formula & symmetry & case & functional & result & experiment \\
\hline
LiCaMgSiN3 & C2/m & - & r2SCAN & calculated energy band gap 3.46 eV & LiCaMgSiN3 (C2/m): band gap = 4.6 eV (powder, doped, UV/vis reflectance edge) \\
NaBrF6 & R-3 & - & r2SCAN & G 9 GPa; E-modulus 22 GPa & - \\
IrAgKF$_7$ & C2/c & share: 10 & HSE06 with 10% exact exchange & HSE06 band gap with 10% exact exchange 0.29 eV & - \\
Mn2Cl5 & Cc & - & r2SCAN+U+rVV10 & theoretical density 2.97 g/cm3; ΔE vs. competing phases 45 meV per atom & - \\
CuLi$_4$TeO$_6$ & C2/m & - & r2SCAN & cell volume per atom 9.9 Å³ per atom & - \\
t-Na$_3$PS$_4$ & - & - & r2SCAN & cell volume per atom 21.3 Å³ per atom & volume = 21.44 Å³/atom (300 K, diffraction) \\
Na$_3$MgNbO$_5$ & P2/c & - & r2SCAN & formation energy from the elements -2.52 eV per atom & - \\
OsMgSi & P4/nmm & - & PBE & formation energy from the elements -0.28 eV per atom & - \\